Relaxed structures from a DFT study of 2H-WSe2 (P63/mmc) with Zr on 4.17% of the W sites (6.7×10²⁰ cm⁻³); bulk layered crystal, periodic array of neutral dopants, at the undoped r2SCAN+rVV10 lattice

They can include metastable forms, forms that only their symmetry keeps from distorting, and reference structures, such as a clean host or a free molecule. Many lattices were held, and may come from another functional.

A doped cell (48 Se, 23 W and 1 Zr atoms), relaxed in r2SCAN+rVV10 on the undoped crystal's lattice:
72
Lattice="-9.9001 -5.7158 0 -9.9001 5.7158 0 0 0 -13.1509" pbc="T T T"
Se -11.543 -4.661 -11.556
Se -13.286 3.75 -11.556
Se -9.8 3.751 -11.555
Se -13.193 -1.872 -11.539
Se -9.892 -1.872 -11.539
Se -6.627 -1.93 -11.539
Se -18.164 0.935 -11.523
Se -14.876 0.927 -11.539
Se -8.21 0.927 -11.539
Se -4.922 0.935 -11.523
Se -11.543 0.971 -11.523
Se -6.559 3.786 -11.539
W -13.197 -3.755 -9.865
W -9.889 -3.756 -9.864
W -18.089 -0.985 -9.864
W -14.843 -0.958 -9.865
W -8.243 -0.959 -9.864
W -4.998 -0.985 -9.865
W -11.543 -0.929 -9.864
W -16.518 1.885 -9.864
W -13.243 1.865 -9.864
W -9.843 1.865 -9.863
W -6.567 1.885 -9.864
Zr -11.543 4.757 -9.863
Se -11.543 -4.661 -8.173
Se -13.194 -1.872 -8.19
Se -9.892 -1.872 -8.19
Se -6.627 -1.93 -8.19
Se -18.163 0.935 -8.206
Se -14.876 0.927 -8.19
Se -8.209 0.926 -8.189
Se -4.922 0.935 -8.206
Se -11.543 0.97 -8.205
Se -13.287 3.75 -8.172
Se -9.799 3.751 -8.172
Se -6.558 3.785 -8.19
Se -9.901 -3.81 -4.958
Se -6.601 -3.811 -4.958
Se -14.85 -0.952 -4.957
Se -11.55 -0.952 -4.958
Se -8.25 -0.952 -4.957
Se -4.95 -0.953 -4.958
Se -1.65 -0.952 -4.96
Se -13.201 1.906 -4.958
Se -9.9 1.906 -4.958
Se -6.6 1.905 -4.958
Se -3.3 1.906 -4.958
Se -8.25 4.763 -4.958
W -8.25 -4.763 -3.29
W -13.2 -1.905 -3.29
W -9.901 -1.905 -3.29
W -6.6 -1.906 -3.29
W -3.3 -1.905 -3.29
W -14.85 0.953 -3.29
W -11.55 0.953 -3.29
W -8.25 0.953 -3.29
W -4.95 0.953 -3.29
W -1.65 0.953 -3.29
W -9.9 3.811 -3.29
W -6.6 3.81 -3.29
Se -9.901 -3.81 -1.621
Se -6.601 -3.811 -1.621
Se -14.85 -0.952 -1.622
Se -11.55 -0.952 -1.621
Se -8.25 -0.952 -1.622
Se -4.95 -0.953 -1.621
Se -1.65 -0.952 -1.619
Se -13.201 1.906 -1.621
Se -9.9 1.906 -1.621
Se -6.6 1.905 -1.621
Se -3.3 1.906 -1.621
Se -8.25 4.763 -1.621
